r2SCAN predicts that tetragonal HfIn2 (001) (space group I4_1/amd, tetragonal) (t_film = 6.7 Å) has a WF of 4.05 eV.
PBEsol predicts that orthorhombic SrZnGa2Sn (space group Imm2, orthorhombic) has a lowest q = 0 optical phonon frequency ν_opt (minus sign if imaginary) of 41.92 cm-1.
PBEsol predicts that orthorhombic Ba2CuZn (space group Amm2, orthorhombic) has a calculated Eg of 0.00 eV.
MACE-MPA-0 (machine-learned potential) gives Se substituting for As in chalcopyrite zinc tin arsenide (on 1 of 16 sublattice sites) a ΔE_sub of -0.33 eV.
PBEsol predicts that Zn substituting for Ga (site 2 of 2) in tetragonal In4Ga3Sb7 (space group I-4m2, tetragonal) (on 1 of 6 sublattice sites) has a ΔE_sub of 0.40 eV.
HSE06 predicts that the (111) surface of PdZn3 (space group Pm-3m) (8.8 Å film) (remark: doubtful: it includes the strain energy of another functional's geometry) has an E_surf of 0.98 J/m2.
LDA gives the (100) surface of Cs2GeF2Cl4 (space group I4/mmm) (3.5 Å film) a conduction band minimum below the vacuum level of 2.99 eV.
r2SCAN predicts that a neutral Zr vacancy (5-fold site) in hexagonal Zr5Sb3 (space group P6_3/mcm, hexagonal) (32-atom host supercell) has a density of electronic states g(E) within roughly 0.4 eV on either side of the Fermi level of 0.686 states/eV per atom.
r2SCAN predicts that Pt substituting for Ni in tetragonal Ir3Ni (space group P4/mmm, tetragonal) (on 1 of 8 sublattice sites) has a density of electronic states g(E) within roughly 0.4 eV on either side of the Fermi level of 1.078 states/eV per atom.
HSEsol predicts that rhombohedral CsAcS2 (11-20) (space group R-3m, rhombohedral) (t_film = 8.9 Å) has a calculated Eg of 3.20 eV.
HSE06 gives Cd substituting for Zn in rhombohedral NaZnSeH (space group R-3m, rhombohedral) (on 1 of 8 sublattice sites) a calculated largest energy gap near the Fermi level of 3.159 eV and a calculated gap between the highest occupied and lowest unoccupied levels of 3.159 eV.
r2SCAN predicts that the neutral Ge self-interstitial in orthorhombic ordered Ge0.6Si0.4 (space group Imm2, orthorhombic) (supercell of 30 atoms, under germanium-rich conditions) (remark: doubtful) has an E_f of 4.57 eV.
r2SCAN0 gives BaCu2O2 (space group I41/amd) a calculated largest energy gap near the Fermi level of 3.601 eV and a calculated gap between the highest occupied and lowest unoccupied levels of 3.601 eV.
PBEsol gives Be substituting for Ge in L12 Ni3Ge (space group Pm-3m) (1 in 8) a density of electronic states g(E) within roughly 0.4 eV on either side of the Fermi level of 0.821 states/eV per atom, a spin polarization near the Fermi level of -2.92 %, a total magnetic moment per cell of 0.590 Bohr magnetons and a max. atomic spin moment ms of 0.032 Bohr magnetons.
PBEsol predicts that monoclinic Cs2Cd2SPo2 (010) (space group C2/m, monoclinic) (t_film = 7.1 Å) has an E_surf of 0.29 J/m2.
r2SCAN gives cubic MnRuCoSi (space group F-43m, cubic) a magnetic moment of 1.01 μ_B/atom. Experimentally, MnRuCoSi (alloy, Fm-3m) has a saturation moment per atom of 0.98 μB (3 K, vibrating sample magnetometry).
HSE06 gives rhombohedral Rh3Cu (space group R-3m, rhombohedral) a density of electronic states g(E) within roughly 0.2 eV on either side of the Fermi level of 0.673 states/eV per atom and a mean carrier speed at the Fermi energy of 6.345 10⁵ m/s.
WC predicts that Ta2W3C5 (space group P-6m2) has a density of electronic states g(E) within roughly 0.4 eV on either side of the Fermi level of 0.420 states/eV per atom.
MS-PBEl predicts that Y substituting for Ba in BaPtGa2 (space group R-3m) (1 in 8) (remark: doubtful: it includes the strain energy of another functional's geometry) has a ΔE_sub of 0.10 eV.
r2SCAN+SOC gives a neutral W vacancy (14-fold site) in V4W3 (space group I4/mmm) (35-atom cell) a density of electronic states g(E) within roughly 0.4 eV on either side of the Fermi level of 1.073 states/eV per atom.
HSE06 gives the (110) surface of MgY2S3 (space group I4/mmm) (10.7 Å film) a WF of 2.20 eV.
PET-MAD-S 1.6 (machine-learned potential) gives orthorhombic IrCuB (space group Fdd2, orthorhombic) an E_f of -0.22 eV atom⁻¹.
PBEsol gives rhombohedral InGa3N2Sb2 (11-20) (space group R3m, rhombohedral) (t_film = 9.5 Å) a density of electronic states g(E) within roughly 0.2 eV on either side of the Fermi level of 0.076 states/eV per atom.
r2SCAN gives tetragonal CaLa4Zn5 (101) (space group P4/mmm, tetragonal) (t_film = 10.8 Å) (remark: doubtful) a density of electronic states g(E) within roughly 0.2 eV on either side of the Fermi level of 0.926 states/eV per atom.